DFT results

* cubic Hg3ZnS4 (P-43m), S_{i}×, 32-atom host supercell: r2SCAN maximum atomic displacement in the host lattice 1.208 Å
* tetragonal La2InGa (P4/mmm), (1 1 0) surface, 5.4-Å-thick slab: MS-PBEl vacuum work function 2.70 eV
* hexagonal Ca2Mg6Y (P6/mmm), (11-20) surface, 13.6-Å-thick slab: LDA vacuum work function 3.68 eV
* monoclinic InAl7N8 (Pm), O_{N} (site 2 of 8), 1 out of 16: PBEsol ΔE_sub -0.39 eV
* tetragonal MnPdNiGa (I-4m2): PBEsol total magnetic moment per atom 1.01 μB/atom
* hexagonal BaNi3Ge2 (P63/mmc): r2SCAN electronic density of states near the Fermi level (within about 0.4 eV) 0.612 states/eV per atom
* NaMnSi2O6 clinopyroxene, Va_{Na}×, 40-atom cell, μ_i = μ_i(pure element): r2SCAN E_form 3.67 eV
* SrMgAu5 (I-4m2): PBEsol stiffness matrix element C33 178.2 GPa, stiffness matrix element C44 21.65 GPa, Poisson's ratio (Hill) 0.376, aggregate compressional wave velocity V_P 3.221 km s⁻¹, transverse wave speed c_T in a polycrystalline solid 1.434 km s⁻¹, elastic-constant Debye temperature T_D 178.6 K
* cubic Ba2ScRuO6 (Fm-3m), Rb_{Ba}, 1 out of 6: optPBE-vdW (remark: not the ground state) electronic density of states near the Fermi level (within about 0.4 eV) 0.337 states/eV per atom, spin polarisation near the Fermi level 46.90 %, net μ_spin per cell 7.498 Bohr magnetons, maximum spin magnetic moment on a single atom 1.636 Bohr magnetons
* hexagonal SrZnOTe (P63mc), (11-20) surface, 8.3-Å-thick slab: PBEsol ionization energy 4.83 eV
* trigonal HfTa3C2As2 (P3m1), Va_{C}× (next to 6 Ta), 32-atom cell, μ_i = μ_i(pure element): r2SCAN E_form 2.23 eV
* tetragonal Ti2TaRh3 (P4/mmm), Ti_{Rh}× (next to 4 Rh and 8 Ti), 24-atom host supercell: r2SCAN electronic density of states near the Fermi level (within about 0.4 eV) 0.840 states/eV per atom
* monoclinic SnGe6S3Te4 (Cm), N_{S} (next to 3 Ge), 1 out of 6: LDA ΔE_sub 1.31 eV
* trigonal LuAgSn (P31m), Sb_{Sn} (next to 3 Ag and 6 Lu), 1 out of 9: HSE06 ΔE_sub -0.23 eV
* trigonal CoPtF6 (P-31c): AM05 (remark: doubtful) calculated largest energy gap near the Fermi level 0.587 eV
* monoclinic Sc2AlNbO7 (Cm): HSEsol calculated minimum vertical band gap 6.004 eV
* CuGaBr4 (I-4): PBEsol bulk modulus 9 GPa
* trigonal cesium hexafluoroplatinate(IV) (Cs2PtF6) (P-3m1), (11-20) surface, 12.4-Å-thick slab: LDA calculated band gap 1.92 eV
* stannite CZGSe, Pd_{Cu}, 1 out of 8: MACE-MPA-0+D3(BJ) (machine-learned potential) ΔE_sub 0.49 eV
* rhombohedral GeSiC2 (R3m), Va_{Ge}×, 28-atom host supercell: rev-vdW-DF2 (remark: doubtful: the moment doesn't fit the electron count, so bands are partly filled on this k-mesh) net μ_spin per cell 1.776 Bohr magnetons, maximum spin magnetic moment on a single atom 0.174 Bohr magnetons
* rhombohedral Ba2CuZn (R3m), (11-20) surface, 8.9-Å-thick slab: r2SCAN+SOC vacuum work function 2.46 eV
* tetragonal TaW2Mo4 (I4mm), W_{Ta}×, 35-atom cell, μ_i = μ_i(pure element): rev-vdW-DF2 (remark: doubtful: it includes the strain energy of another functional's geometry) E_form 0.44 eV
* A15 Nb3Te, Ga_{Nb}, 1 out of 24: r2SCAN electronic density of states near the Fermi level (within about 0.4 eV) 0.548 states/eV per atom
* FePt3 (I4/mmm), (100) surface, 3.9 Å film: MACE-MPA-0 (machine-learned potential) surface energy γ 1.95 J/m2
* cubic Cs2GeBr6 (Fm-3m), Br_{Ge}×, 36-atom host supercell: PBEsol+D3(BJ) net μ_spin per cell 1 Bohr magnetons, maximum spin magnetic moment on a single atom 0.369 Bohr magnetons
* CrPd6Sn (P4/mmm), neutral Cr-on-Sn antisite, 32-atom cell: r2SCAN average outward displacement of the defect's nearest neighbors -0.021 Å, maximum atomic displacement in the host lattice 0.022 Å
* monoclinic SbNbSe4 (C2/m), sheet, 2-layer: LDA vacuum work function 5.54 eV
* hexagonal niobium ditelluride (NbTe2) (P-6m2): v2-sregTM calculated band gap 0.00 eV [experiment: NbTe2 (C2/m): band gap = 0 eV (a metal, no gap)]
* Zn3Al2Sn3N8 (Pm), neutral Zn interstitial, 32-atom cell, from the pure elements: HSE06 (remark: doubtful: it includes the strain energy of another functional's geometry) E_form 0.77 eV
* hexagonal SiGe (P-6m2): HSE06@PBE calculated band gap 0.88 eV [experiment: Si0.5Ge0.5 (alloy, amorphous): optical gap = 1.45 eV (film, hydrogenated a-Si,Ge:H, about 50 at.% Ge, glow discharge, Tauc plot)]
* monoclinic Si5Ge4Sn (C2), Sb_{Sn}, Sb doping level: 25%: mBJ (remark: doubtful: the k-mesh, or the interpolation on it, may be too coarse) calculated largest energy gap near the Fermi level 0.965 eV
* hexagonal CrRu3 (P-6m2): HSE06 electronic density of states near the Fermi level (within about 0.2 eV) 0.758 states/eV per atom, average Fermi velocity 5.613 10⁵ m/s